Simulation summary

formula  space group  system  theory  remark  highest Γ-point phonon frequency [cm-1]  observed
CaCu$_{2}$Pt  R3m  constrained to the CaNiCu$_{2}$ lattice  r2SCAN  without LO-TO splitting  285  -
BaCuIr$_{2}$  R3m  -1.2% (0001) biaxial strain  PET-OMat-S (machine-learned potential)  without LO-TO splitting  220  -
AsCsHg$_{4}$P$_{2}$  P4/mmm  -  SG4  without LO-TO splitting  193  -
Al$_{3}$As$_{2}$Sb  P6$_{3}$mc  -  r2SCAN  without LO-TO splitting  383  -
CNV$_{2}$  P$\bar{6}$m2  -  PBEsol  without LO-TO splitting  723  -
CdScZr$_{4}$  Cmmm  constrained to the ScZr$_{4}$In lattice  PBEsol  without LO-TO splitting  194  -
Se$_{2}$Ta  R$\bar{3}$m  +2% (0001) biaxial strain  optB88-vdW  without LO-TO splitting  247  -
anti-CdI2-type OTi$_{2}$  P$\bar{3}$m1  shear strain of +4.5% between the [11$\bar{2}$0] and [1$\bar{1}$00] directions  HSE12s  without LO-TO splitting  521  -
L12 Ni$_{3}$Ti  -  -  r2SCAN  without LO-TO splitting  279  -
Ba$_{2}$BiKO$_{5}$  Immm  -2% (010) biaxial strain  r2SCAN  without LO-TO splitting  616  -
BaGa$_{2}$In$_{2}$  I4/mmm  +2.4% (110) biaxial strain  HSE06  without LO-TO splitting  192  -
InN  P$\bar{6}$m2  -  LDA  without LO-TO splitting  307  InN (F-43m): highest zone-centre phonon = 457 cm⁻¹ (film, Raman scattering)
ordered Ba$_{0.5}$Ca$_{0.5}$Au  P4/mmm  -  HSE06  without LO-TO splitting  168  -
AlAs$_{3}$Ga$_{3}$P  P3m1  +2% biaxial (0001) strain at constant perpendicular cell length  GFN1-xTB (tight binding)  without LO-TO splitting  325  -
Ge3S2Se4  P3m1  -  r2SCAN+rVV10  without LO-TO splitting  366  -
A15 AlV$_{3}$  -  -  r2SCAN  doubtful; without LO-TO splitting  360  -